Simulation summary

At the LDA level, AgNCO (P2_1/m, monoclinic) (remark: doubtful: it includes the strain energy of another functional's geometry) shows a formation enthalpy of -0.3 eV/atom. When it is measured, the formation enthalpy is -22.8 kcal/mol (cyanate, 298 K).
At the MACE-MPA-0 (machine-learned potential) level, MnIrZn4 (Immm) (remark: not the ground state) shows a wavenumber of the lowest-lying optical phonon at the Brillouin zone centre (negative if imaginary) of 61.71 cm^-1.
According to HISS, CuCo7 (P-6m2, hexagonal) has a density of states N(E) averaged over approximately EF ± 0.2 eV of 0.277 states/eV per atom, a spin polarization around the Fermi energy of -28.05 % and a largest single-site spin moment (m_max) of 2.142 μB.
At the SevenNet-0 (machine-learned potential) level, moganite (SiO2) (C2/c, monoclinic) ([100] axis strained uniaxially by +3%) shows a volume of 14 A^3/atom. Experimentally, unstrained SiO2 (C2/c) has a volume of 12.67 Å³/atom (298 K, diffraction).
At the HSE06@PBE level, TaNbN2 (Imm2, orthorhombic) shows a theoretical electronic band gap of 0.9 eV.
At the PBEsol+DMFT level, CoNi2Se4 (C2/m, monoclinic) shows a largest screened d-shell local moment in the paramagnetic phase of 0.241 μB, a max. d-shell μ_inst of 1.431 μB and a quasiparticle mass renormalization of 1.365.
At the HSE06+D3(BJ) level, NbS2 (R-3m, rhombohedral) ([1-100] axis strained uniaxially by +3%) shows a volume of 19 A^3/atom.
According to PBEsol, CrCo2Ni9 (P4/mmm, tetragonal) has a volume of 10 A^3/atom.